Simulation summary

SevenNet-l3i5 (machine-learned potential) predicts that TiNbCo₄ [#216] has an average volume per atom of 13 Å³/atom.

In the lab, unstrained AlN (zinc blende, F-43m) shows an electronic permittivity of 4.2. PBEsol predicts that aluminum nitride [#216] (biaxial ε_∥ = -1.6%, (001) plane) has a lowest zone-centre optic mode frequency (negative when imaginary) of 659.8 1/cm and a direction-averaged optical dielectric constant of 4.615.

SevenNet-0 (machine-learned potential) gives MgZnO₂ [#8] (+3% uniaxial deformation along [001]) an average volume per atom of 12 Å³/atom.

PBEsol gives CoCu [#129] an electronic density of states near the Fermi level (within about 0.2 eV) of 0.867 states/eV per atom, a mean Fermi velocity ⟨v_F⟩ of 3.469 10⁵ m/s, a spin polarization near E_F of -65.73 % and a largest on-site spin moment of 1.657 μ_B.

SevenNet-0 (machine-learned potential) gives HfVSi₄ [#38] (remark: without LO-TO splitting) a highest optical phonon frequency at Γ of 386 1/cm.

r2SCAN predicts that NbTaCSi [#160] (under 2.5 GPa) has an electronic density of states near the Fermi level (within about 0.2 eV) of 0.631 states/eV per atom and a mean Fermi velocity ⟨v_F⟩ of 5.146 10⁵ m/s.

SevenNet-l3i5+D3(BJ) (machine-learned potential) predicts that ZrSn₂Si₃O₁₂ [#1] has a lowest zone-centre optic mode frequency (negative when imaginary) of 42.09 1/cm.

PBE predicts that Ta₂TiCrO₈ [#44] has an average volume per atom of 11 Å³/atom.

MACE-MPA-0 (machine-learned potential) predicts that Ti₃VGe₄Si₄ [#44] has a lowest zone-centre optic mode frequency (negative when imaginary) of 94.43 1/cm.

AM05 gives TaVSe5 [P2/m] an E_f of -0.3 eV atom⁻¹.

PBEsol predicts that Co₆TiSiGe₅ [#183] (under 10 GPa) has an average volume per atom of 12 Å³/atom.

revPBE predicts that an ultrathin sheet of NbOS (remark: doubtful) has an electron work function of 5.9 eV.

r2SCAN gives Ge₂Sn₃SiN₈ [#6] (biaxial ε_∥ = -0.75%, (100) plane) an electron effective mass of 0.22 mₑ.

PBE gives Bi3AlO6 [Cm] a volumetric mass density of 8.275 g/cm^3, an avg. NN distance r_NN of 2.081 Å, a lattice parameter a of 14.08 Å, a b lattice parameter of 3.378 Å, an angle between the a and c axes of the conventional cell of 121.9 degrees and a mean radius of the first coordination shell around the bismuth site of 2.395 Å.

Experiment gives TeO2 (P212121) a volume of 15.23 Å³/atom (diffraction). SevenNet-0 (machine-learned potential) gives tellurium dioxide [#19] an average volume per atom of 17 Å³/atom.

GFN1-xTB (tight binding) predicts that ZrSi₄GeN₈ [#82] has an electron effective mass of 4.13 mₑ.

HSE06@PBE gives SnGe₃Si₂N₈ [#6] (biaxial ε_∥ = -1.6%, (001) plane) a computed energy gap of 3.6 eV.

PET-OMat-S (machine-learned potential) predicts that Ag₅NiSn₂ [#6] has a shear modulus (VRH average) of 19.20 GPa and a polycrystalline Young's modulus (Hill) of 53.10 GPa.

PBE gives an ultrathin sheet of PtSSe an electron affinity χ of 4.5 eV.

Measurements on Si3N4 (amorphous) find a Debye temperature of 985 K. PBE gives beta-silicon nitride a Debye temperature from elastic constants of 933.5 K.

WC gives KRbBi₂F₈ [#10] an average volume per atom of 17 Å³/atom.

When MgAg (Pm-3m) is measured, the volume is 18.16 Å³/atom (diffraction). PBE+D3 gives B2 MgAg [Pm-3m] an average volume per atom of 19 Å³/atom.

PBEsol gives FePtPdNi [#47] (+2.4% equibiaxial strain in (100), other strain components zero) a computed energy gap of 0.0 eV.

When GeSb2Te4 (layered tetradymite-like, R-3m) is measured, the formation enthalpy is -79.14 kJ/mol (298 K, silver-saturated, extrapolated from 455-505 K, EMF of galvanic cells). SevenNet-0 (machine-learned potential) gives GST124 [#160] (remark: doubtful: it includes the strain energy of another functional's geometry) an E_f of -0.1 eV atom⁻¹.

rev-vdW-DF2 predicts that GeSi3C3Sn [R3m] has an E_f of 0.0 eV atom⁻¹.

LDA gives Mo₃WS₈ [#44] (biaxial ε_∥ = +1.5%, (010) plane) a harmonic mean of the directional hole effective masses of 0.596 mₑ, an energy relative to the unstrained structure of 7.110 meV atom⁻¹ and an average in-plane normal stress (+ tensile, − compressive) of 4.355 GPa.

Measurements on GaN (P63mc) find a shear modulus of 123 GPa (isotropic average of measured elastic constants), a Young's modulus of 308 GPa (single crystal), a C11 of 390 GPa (wurtzite, single crystal, bulk), a C12 of 145 GPa (wurtzite) and a C13 of 106 GPa (wurtzite). PBE predicts that wurtzite gallium nitride has a shear modulus (VRH average) of 104.0 GPa, a polycrystalline Young's modulus (Hill) of 260.2 GPa, an elastic stiffness coefficient c11 of 327.9 GPa, an elastic stiffness coefficient c12 of 117.8 GPa and an elastic stiffness coefficient c13 of 80.89 GPa.

GLLB-SC predicts that Sr₂HfTiO₆ [#123] (+1% strain along the [100] axis, no transverse cell relaxation) (remark: doubtful) has a harmonic mean of the directional hole effective masses of 1.667 mₑ.

LDA predicts that YScO3 [R3c] has an average volume per atom of 12 Å³/atom.

GLLB-SC gives SnSi₅C₆ [#156] an electron effective mass of 0.44 mₑ.

revPBE+D3(BJ) gives Ba₂SbI [#123] an electronic density of states near the Fermi level (within about 0.2 eV) of 0.109 states/eV per atom.

PET-OMAD-S (machine-learned potential) gives TaNb₃N₄ [#25] a lowest zone-centre optic mode frequency (negative when imaginary) of 156.1 1/cm.